Formula & Space group & Functional & Calculated energy gap [eV] & lab value \\
\hline
LaRhPb & P6̄2m & r2SCAN meta-GGA & 0.00 & - \\
SrGeSeS & P2₁ & HSE06 hybrid DFT & 1.91 & - \\
CuNbOCl₄ & P4/n & r2SCAN+rVV10 & 0.68 & - \\
KNbN₂ & I4̄2d & DD-RSH-CAM with spin-orbit coupling & 3.76 & - \\
ordered Cs₀.₅Li₁.₅S & C2/m & HSE06 hybrid DFT & 4.30 & - \\
Cs2CuNbTe4 & Fddd & HSE06 hybrid DFT & 1.85 & - \\
BaPdIn & P2₁3 & DFT (PBE) & 0.00 & - \\
PbSb₂O₆ (lead metaantimonate) & P3̄1m & HSE06 hybrid DFT & 3.29 & band gap = 3.54 eV (powder, UV-vis diffuse reflectance) \\
NaCa₃Ag₂Sb₃ & Amm2 & HSE06 hybrid DFT & 0.83 & - \\
KSnF₃ (potassium trifluorostannate(II)) & P1̄ & HSE06 hybrid DFT & 4.29 & - \\
Cs₂CdO₂ & I4/mmm & G0W0 with spin-orbit coupling & 3.84 & - \\
RbAlTiO₄ & Pmm2 & r2SCAN meta-GGA & 3.65 & - \\